Computed values

At the GGA-PBEsol level, a sheet of AgNbCl6 shows an average nearest-neighbor distance of 2.370 Å, a distance between the outermost atomic planes of 9.215 Å, an a-axis lattice constant of 6.232 Å, a unit-cell edge length b of 6.779 Å and an Ag-site bond length averaged over the 8 nearest neighbours of 3.073 Å.

According to RPBE, Cu (space group Fm-3m) has a volume per atom of 12.5 A^3/atom. In experiments on it, the volume is 11.81 Å³/atom (diffraction).

At the PBE+D3(BJ) level, NbPtSe4 (space group P2/m) shows a volume per atom of 21.4 A^3/atom.

At the r²SCAN level, trigonal Al2C2Ti3V (space group P3m1, no. 156) (+1% biaxial strain in the (0001) plane) (remark: doubtful: the average over energy may be far from the value at the Fermi level itself, and can even change the other way) shows a N(E) within ~0.2 eV of EF of 0.414 states/eV per atom.

According to CHGNet 0.3.0 (machine-learned potential), tetragonal AlAsO4 (space group I-4, no. 82) has a lowest optical-branch frequency at the BZ center (negative for an imaginary mode) of 114.0 cm^-1.

According to MEAM (force field), 2H-AlN (-0.75% biaxial strain in the (0001) plane) has a strain energy Es of 1.329 meV atom⁻¹ and an average in-plane normal stress (+ tensile, − compressive) of -2.764 GPa.

At the GGA-PBEsol level, monoclinic CrP8Ta (space group C2, no. 5) (-1% biaxial strain in the (001) plane) shows an a-axis lattice constant of 5.213 Å, a unit-cell edge length b of 10.90 Å, a cell parameter along the c axis of 5.820 Å, a ρ of 5.152 g/cm3, an average nearest-neighbor distance of 2.217 Å and a shortest P–neighbor distance in the first coordination shell of 2.162 Å.

According to rev-vdW-DF2, YGaAl4N6 (space group Cm) (+1% biaxial strain in the (001) plane, other dimensions held) has a calculated min. direct gap of 2.800 eV.